Computed values

We ran DFT (PBEsol) on Ga₃Al₂PSb₄ (space group #44) and found that its volume per atom is 27.0 A^3/atom.
When In₄AlAs₂P₂Sb (space group #5) is calculated with PBE+D3(BJ), the volume per atom is 27.1 A^3/atom.
When PaS2 (space group Fm-3m) is calculated with DFT (PBEsol), the volume per atom is 21.9 A^3/atom.
Experiment gives TiSi2 (Fddd) a volume of 14.14 Å³/atom (diffraction). When C54 titanium disilicide is calculated with DFT (PBEsol), the volume per atom is 13.8 A^3/atom.